- rocksalt TiC, -1.6% biaxial strain in the (001) plane: r2SCAN ρ_0λ along c 24.16 10⁻¹⁶ Ω m², strain energy 10.03 meV per atom, mean in-plane normal stress in the tension-positive convention -10.36 GPa
- CsCl-type CoAl, +1.6% biaxial strain in the (001) plane: PBE ab-plane ρ × λ 15.68 10⁻¹⁶ Ω m², ρ_0λ along c 19.91 10⁻¹⁶ Ω m², strain energy 5.714 meV per atom, mean in-plane normal stress in the tension-positive convention 4.863 GPa
- tetragonal Cd2 Hg1 S1 Se2 [No. 119]: Stillinger-Weber (force field) wavenumber of the lowest-lying optical phonon at the Brillouin zone centre (negative if imaginary) 68.55 cm^-1
- rhombohedral N2 Si1 Zn1 [No. 160], -0.75% biaxial strain in the (0001) plane: vdW-DF cell volume per atom 11.0 A^3/atom
- tetragonal Cs1 I2 Na1 [No. 123]: PBEsol calculated E_g 2.99 eV
- LiGaO2 [I41/amd]: PBEsol cell volume per atom 8.7 A^3/atom; vs measured: LiGaO2 (Pna21): volume 10.75 Å³/atom (diffraction)
- tetragonal rutile SnO2: HSE06+D3(BJ) calculated direct gap E_g,dir 2.758 eV; vs measured: band gap 3.7 eV (rutile)
- trigonal Al3 Pt2 [No. 164], +1% uniaxial strain along [0001], other dimensions held: MEAM (force field) strain energy 1.466 meV per atom, uniaxial tensile stress (negative in compression) 2.822 GPa